RbK2TeH (P4/mmm), Br_Te, 1 in 8; r2SCAN meta-GGA; calculated maximum bandgap in the neighbourhood of the Fermi energy 2.329 eV; calculated HOMO-LUMO gap 0.598 eV
SiO2 (P6_322), Au_Si, 1 in 12; TASK; calculated maximum bandgap in the neighbourhood of the Fermi energy 4.908 eV; calculated HOMO-LUMO gap 0.913 eV [experiment: undoped SiO2 (amorphous, fused silica): band gap 9.0 eV (298 K)]
Sn2S3Se (P3m1), neutral Kr interstitial, 24-atom cell; r²SCAN+D3(BJ); calculated maximum bandgap in the neighbourhood of the Fermi energy 1.006 eV; calculated HOMO-LUMO gap 1.006 eV
Hf4ZrS5Se5 (P3m1), Te_S (site 2 of 5), 1 in 15; HSE06+D3(BJ); calculated maximum bandgap in the neighbourhood of the Fermi energy 1.031 eV; calculated HOMO-LUMO gap 1.031 eV
orthorhombic Ca3Mn2O7 (Cmc2_1), H_O (site 3 of 4), 1 in 28; r²SCAN+rVV10 (remark: not the ground state); calculated maximum bandgap in the neighbourhood of the Fermi energy 0.265 eV; calculated HOMO-LUMO gap 0.000 eV [experiment: undoped Ca3Mn2O7 (Cmc21): band gap 1.29 eV (polycrystal, 295 K, diffuse reflectance)]
AsS2 (P2_1); DD-RSH-CAM; calculated maximum bandgap in the neighbourhood of the Fermi energy 2.279 eV; calculated HOMO-LUMO gap 2.279 eV
AcOCl (P4/nmm); GGA-PBEsol; calculated maximum bandgap in the neighbourhood of the Fermi energy 4.180 eV; calculated HOMO-LUMO gap 4.180 eV
W2MoTe6 (P3m1), neutral Mo_W (site 1 of 2), 36-atom cell; optB88-vdW; calculated maximum bandgap in the neighbourhood of the Fermi energy 0.920 eV; calculated HOMO-LUMO gap 0.920 eV
La4Ti3O12 (R-3); DD-r²SCANH; calculated maximum bandgap in the neighbourhood of the Fermi energy 5.021 eV; calculated HOMO-LUMO gap 5.021 eV [experiment: optical gap 3.9 eV (at an unstated temperature, from a diffuse-reflectance Tauc plot, on a powder)]
Rb2Na2ThO4 (C2/m), Ba_Na, 1 in 6; HSE06 hybrid DFT; calculated maximum bandgap in the neighbourhood of the Fermi energy 2.560 eV; calculated HOMO-LUMO gap 0.000 eV
KBa2BiO5 (Immm), S_O (next to 1 Bi), 1 in 20; HSE06 hybrid DFT; calculated maximum bandgap in the neighbourhood of the Fermi energy 2.765 eV; calculated HOMO-LUMO gap 2.765 eV
Sr3Sc4O9 (R3); RS-DDH; calculated maximum bandgap in the neighbourhood of the Fermi energy 5.789 eV; calculated HOMO-LUMO gap 5.789 eV